{"compound": "Cu6Hg3As4S12", "space_group": "No. 146", "system": "+3% uniaxial deformation along [0001]", "experiment": "unstrained Cu6Hg3As4S12 (aktashite, R3): a = 13.73, c = 9.329 Å, density = 5.5 g/cm³ (experimental density)", "method": "DFT-PBEsol", "unit-cell edge length a [Å]": 13.52, "unit cell dimension c [Å]": 9.526, "mass density [g/cc]": 5.507, "mean nearest-neighbor separation [Å]": 2.308, "smallest first-neighbour distance of mercury [Å]": 2.535, "longest Hg bond length in the first coordination shell [Å]": 2.568}
{"compound": "NbMo2ReS8", "space_group": "No. 44", "system": "biaxial ε∥ = +0.75%, (010) plane", "method": "PBE+D3(BJ)", "unit-cell edge length a [Å]": 3.184, "cell parameter along the b axis [Å]": 24.12, "unit cell dimension c [Å]": 5.517, "mass density [g/cc]": 5.702, "mean nearest-neighbor separation [Å]": 2.404, "smallest first-neighbour distance of sulfur [Å]": 2.391}
{"compound": "YSc3In3N7", "space_group": "No. 160", "method": "DFT-PBEsol", "unit-cell edge length a [Å]": 3.274, "unit cell dimension c [Å]": 55.27, "mass density [g/cc]": 6.469, "mean nearest-neighbor separation [Å]": 2.285}
{"compound": "GeSi6C7", "space_group": "R3m", "system": "at 6 GPa", "method": "rev-vdW-DF2", "unit-cell edge length a [Å]": 2.800, "unit cell dimension c [Å]": 65.65, "mass density [g/cc]": 3.636, "mean nearest-neighbor separation [Å]": 1.770, "smallest first-neighbour distance of silicon [Å]": 1.776, "longest Si bond length in the first coordination shell [Å]": 2.358}
{"compound": "Zr3CN2", "space_group": "No. 12", "system": "C2/m ordered phase, 44% dissimilar pairs", "method": "DFT-PBE", "unit-cell edge length a [Å]": 17.02, "cell parameter along the b axis [Å]": 3.278, "unit cell dimension c [Å]": 5.683, "mass density [g/cc]": 6.967, "mean nearest-neighbor separation [Å]": 2.304, "conventional unit cell angle β [deg]": 109.4}
{"compound": "wurtzite gallium antimonide", "system": "biaxial ε∥ = +2.4%, (0001) plane", "experiment": "unstrained GaSb (F-43m): density = 5.62 g/cm³ (298 K)", "method": "DFT-PBEsol", "unit-cell edge length a [Å]": 4.411, "unit cell dimension c [Å]": 7.021, "mass density [g/cc]": 5.375, "mean nearest-neighbor separation [Å]": 2.664, "smallest first-neighbour distance of antimony [Å]": 2.664, "longest Sb bond length in the first coordination shell [Å]": 2.684}
{"compound": "Ge3Si", "space_group": "No. 160", "system": "biaxial ε∥ = +1.2%, (11-20) plane", "method": "DFT-PBEsol", "unit-cell edge length a [Å]": 4.007, "unit cell dimension c [Å]": 19.68, "mass density [g/cc]": 4.518, "mean nearest-neighbor separation [Å]": 2.434, "smallest first-neighbour distance of silicon [Å]": 2.425, "longest Si bond length in the first coordination shell [Å]": 2.447}
{"compound": "SnPbGeSi3N8", "space_group": "Pm", "method": "DFT-PBE", "unit-cell edge length a [Å]": 7.985, "cell parameter along the b axis [Å]": 3.129, "unit cell dimension c [Å]": 8.118, "mass density [g/cc]": 5.467, "mean nearest-neighbor separation [Å]": 1.812, "conventional unit cell angle β [deg]": 117.0}
{"compound": "Mo7Ag", "space_group": "C2/m", "method": "DFT-PBEsol", "unit-cell edge length a [Å]": 5.429, "cell parameter along the b axis [Å]": 8.850, "unit cell dimension c [Å]": 5.450, "mass density [g/cc]": 10.46, "mean nearest-neighbor separation [Å]": 2.667, "conventional unit cell angle β [deg]": 109.1}
{"compound": "MoAl2", "space_group": "No. 65", "method": "DFT (r2SCAN)", "unit-cell edge length a [Å]": 4.093, "cell parameter along the b axis [Å]": 12.04, "unit cell dimension c [Å]": 3.653, "mass density [g/cc]": 5.530, "mean nearest-neighbor separation [Å]": 2.612}
{"compound": "La2RuAlO6", "space_group": "P4/mmm", "system": "at 8 GPa", "method": "DFT (LDA)", "unit-cell edge length a [Å]": 5.367, "unit cell dimension c [Å]": 3.741, "mass density [g/cc]": 7.733, "mean nearest-neighbor separation [Å]": 2.007, "smallest first-neighbour distance of oxygen [Å]": 1.826, "longest O bond length in the first coordination shell [Å]": 1.969}
{"compound": "La2LuAlO6", "space_group": "No. 12", "method": "DFT (r2SCAN)", "unit-cell edge length a [Å]": 9.718, "cell parameter along the b axis [Å]": 5.616, "unit cell dimension c [Å]": 5.674, "mass density [g/cc]": 7.492, "mean nearest-neighbor separation [Å]": 2.039, "conventional unit cell angle β [deg]": 124.5}
{"compound": "MnCoNi4O8", "space_group": "No. 216", "method": "PBE+U", "unit-cell edge length a [Å]": 8.343}
{"compound": "alpha-sodium metavanadate", "system": "biaxial ε∥ = -1%, (001) plane", "experiment": "NaVO3 (C2/c): a = 10.543, b = 9.458, c = 5.876 Å (powder XRD, on the paper's own axes); unstrained NaVO3 (α, monoclinic, C2/c): density = 2.91 g/cm³ (single crystal, calculated from measured cell, X-ray density)", "method": "DFT-PBE", "unit-cell edge length a [Å]": 10.72, "cell parameter along the b axis [Å]": 9.690, "unit cell dimension c [Å]": 5.984, "mass density [g/cc]": 2.770, "mean nearest-neighbor separation [Å]": 1.829, "smallest first-neighbour distance of sodium [Å]": 2.351}
{"compound": "La2MnSnO6", "space_group": "No. 225", "system": "at a pressure of 10 GPa", "method": "DFT-PBE", "unit-cell edge length a [Å]": 7.972, "mass density [g/cc]": 7.177, "mean nearest-neighbor separation [Å]": 2.149}
{"compound": "Cd4As2S", "space_group": "No. 156", "system": "biaxial ε∥ = -3%, (0001) plane", "method": "DFT-PBEsol", "unit-cell edge length a [Å]": 4.319, "unit cell dimension c [Å]": 11.86, "mass density [g/cc]": 5.474, "mean nearest-neighbor separation [Å]": 2.496, "smallest first-neighbour distance of arsenic [Å]": 2.464, "longest As bond length in the first coordination shell [Å]": 2.891}
{"compound": "orthorhombic palladium monogermanide", "experiment": "a = 5.782, b = 3.481, c = 6.259 Å (diffraction, on the paper's own axes)", "method": "DFT (r2SCAN)", "unit-cell edge length a [Å]": 5.798, "cell parameter along the b axis [Å]": 3.545, "unit cell dimension c [Å]": 6.285, "mass density [g/cc]": 9.207, "mean nearest-neighbor separation [Å]": 2.496}
{"compound": "paraelectric SbSI", "space_group": "Pnma", "system": "-1.2% uniaxial strain along [010]", "experiment": "SbSI (Pnma): a = 8.49, b = 4.16, c = 10.1 Å (diffraction, on the paper's own axes); unstrained SbSI (Pnma): density = 5.33 g/cm³ (308 K, X-ray)", "method": "r2SCAN+D3(BJ)", "unit-cell edge length a [Å]": 8.660, "cell parameter along the b axis [Å]": 4.032, "unit cell dimension c [Å]": 10.30, "mass density [g/cc]": 5.183, "mean nearest-neighbor separation [Å]": 2.689, "smallest first-neighbour distance of sulfur [Å]": 2.482}
{"compound": "cotunnite hafnium oxide", "space_group": "No. 62", "experiment": "HfO2 (phase not stated): density = 10.2 g/cm³", "method": "DFT (r2SCAN)", "unit-cell edge length a [Å]": 5.518, "cell parameter along the b axis [Å]": 3.300, "unit cell dimension c [Å]": 6.439, "mass density [g/cc]": 11.92, "mean nearest-neighbor separation [Å]": 2.128, "smallest first-neighbour distance of oxygen [Å]": 2.119}
{"compound": "beta1-trinickel silicide", "experiment": "a = 3.507 Å (Cu3Au type), density = 7.905 g/cm³ (Cu3Au type)", "method": "DFT-PBEsol", "unit-cell edge length a [Å]": 3.461, "mass density [g/cc]": 8.178, "mean nearest-neighbor separation [Å]": 2.447, "smallest first-neighbour distance of nickel [Å]": 2.447, "longest Ni bond length in the first coordination shell [Å]": 2.447}
{"compound": "Ga4SbAs2P", "space_group": "P-42m", "system": "+3% biaxial strain in the (001) plane", "method": "DFT-PBE", "unit-cell edge length a [Å]": 5.991, "unit cell dimension c [Å]": 5.645, "mass density [g/cc]": 4.766, "mean nearest-neighbor separation [Å]": 2.506, "smallest first-neighbour distance of arsenic [Å]": 2.538, "longest As bond length in the first coordination shell [Å]": 2.538}
{"compound": "AlInGa2O6", "space_group": "P-3m1", "method": "DFT-PBE", "unit-cell edge length a [Å]": 3.244, "unit cell dimension c [Å]": 12.10, "mass density [g/cc]": 5.681, "mean nearest-neighbor separation [Å]": 1.982, "smallest first-neighbour distance of gallium [Å]": 1.873, "longest Ga bond length in the first coordination shell [Å]": 2.020}
{"compound": "Zr2NiZnGe2", "space_group": "No. 71", "system": "biaxial ε∥ = -0.8%, (010) plane", "method": "DFT-PBEsol", "unit-cell edge length a [Å]": 3.683, "cell parameter along the b axis [Å]": 3.854, "unit cell dimension c [Å]": 13.43, "mass density [g/cc]": 7.874, "mean nearest-neighbor separation [Å]": 2.588, "smallest first-neighbour distance of nickel [Å]": 2.502}
{"compound": "BaSrZr2O6", "space_group": "No. 25", "system": "-2.4% uniaxial deformation along [001]", "method": "DFT (LDA)", "unit-cell edge length a [Å]": 4.144, "cell parameter along the b axis [Å]": 8.285, "unit cell dimension c [Å]": 4.046, "mass density [g/cc]": 6.018, "mean nearest-neighbor separation [Å]": 2.213, "smallest first-neighbour distance of zirconium [Å]": 2.023}
{"compound": "PrMnCo", "space_group": "No. 46", "system": "biaxial ε∥ = +2.4%, (001) plane", "method": "DFT-PBE", "unit-cell edge length a [Å]": 5.468, "cell parameter along the b axis [Å]": 7.523, "unit cell dimension c [Å]": 4.668, "mass density [g/cc]": 8.814, "mean nearest-neighbor separation [Å]": 2.594, "smallest first-neighbour distance of manganese [Å]": 2.333}
{"compound": "VCo2Ni", "space_group": "No. 166", "method": "DFT-PBE", "unit-cell edge length a [Å]": 5.009, "unit cell dimension c [Å]": 18.16}
{"compound": "indium antimonide (InSb)", "space_group": "No. 59", "system": "-2% uniaxial deformation along [010]", "experiment": "unstrained InSb (F-43m): density = 5.78 g/cm³ (300 K)", "method": "DFT-PBE", "unit-cell edge length a [Å]": 5.723, "cell parameter along the b axis [Å]": 6.024, "unit cell dimension c [Å]": 3.256, "mass density [g/cc]": 6.998, "mean nearest-neighbor separation [Å]": 3.013, "smallest first-neighbour distance of antimony [Å]": 3.013}
{"compound": "InGa5P5As", "space_group": "No. 156", "system": "+1% uniaxial deformation along [0001]", "method": "DFT-PBE", "unit-cell edge length a [Å]": 3.967, "unit cell dimension c [Å]": 19.70, "mass density [g/cc]": 4.288, "mean nearest-neighbor separation [Å]": 2.414, "smallest first-neighbour distance of gallium [Å]": 2.382, "longest Ga bond length in the first coordination shell [Å]": 2.496}
{"compound": "La2FeCoO6", "space_group": "No. 2", "method": "DFT-PBEsol", "unit-cell edge length a [Å]": 5.376, "cell parameter along the b axis [Å]": 5.383, "unit cell dimension c [Å]": 5.398, "mass density [g/cc]": 7.269, "mean nearest-neighbor separation [Å]": 2.009, "smallest first-neighbour distance of oxygen [Å]": 1.902}
{"compound": "WMoSe2Te2", "space_group": "Pm", "method": "PBE+D3(BJ)", "unit-cell edge length a [Å]": 6.123, "cell parameter along the b axis [Å]": 3.375, "unit cell dimension c [Å]": 12.91, "mass density [g/cc]": 8.625, "mean nearest-neighbor separation [Å]": 2.612, "conventional unit cell angle β [deg]": 90.12}
{"compound": "Ga3AlAs4", "space_group": "No. 6", "method": "DFT-PBEsol", "unit-cell edge length a [Å]": 6.939, "cell parameter along the b axis [Å]": 4.015, "unit cell dimension c [Å]": 13.21, "mass density [g/cc]": 4.836, "mean nearest-neighbor separation [Å]": 2.459, "conventional unit cell angle β [deg]": 90.00}
{"compound": "RhCu3Al8", "space_group": "No. 5", "method": "DFT-PBE", "unit-cell edge length a [Å]": 7.707, "cell parameter along the b axis [Å]": 6.077, "unit cell dimension c [Å]": 7.942, "mass density [g/cc]": 4.660, "mean nearest-neighbor separation [Å]": 2.516, "conventional unit cell angle β [deg]": 102.6}